Simulation summary

MnSnNAs (P3m1)
functional: PBEsol
ΔE_f: 0.12 eV/atom

In₂Ga₂NAs₃ (R3m)
functional: PBE
cell volume per atom: 23.1 A^3/atom

Zn₅S₂Se₂Te (I4̄m2), under uniaxial strain of +3% in the [001] direction
functional: PBEsol
mean transverse normal strain: -1.057 %

hexagonal NbB₂, under uniaxial strain of -1% in the [0001] direction
functional: r2SCAN
near-Fermi-level density of states (DOS, window half-width ≈ 0.2 eV): 0.325 states/eV per atom
mean Fermi speed: 8.550 10⁵ m/s
E(ε) − E(0): 1.155 meV atom⁻¹
uniaxial stress (tension positive): -3.576 GPa

GeSi₄C₄Sn (Imm2), (001) in-plane biaxial strain of -1.5%
functional: PBEsol
remark: doubtful
E(ε) − E(0): 5.301 meV atom⁻¹

Cu2GeO2 (C2/c)
functional: PBE
cell volume per atom: 13.7 A^3/atom

FeSe (P4/nmm), +3% uniaxial strain along [110], other dimensions held
functional: PBE
remark: doubtful
computed VBM–CBM gap: 0.00 eV

CdZnSSe (P3m1), (0001) in-plane biaxial strain of -1%
functional: HSE06@PBE
computed VBM–CBM gap: 1.34 eV
observed: Cd0.5Zn0.5S0.5Se0.5 (wurtzite, P63mc): band gap 2.43 eV (film, 300 K, optical transmission)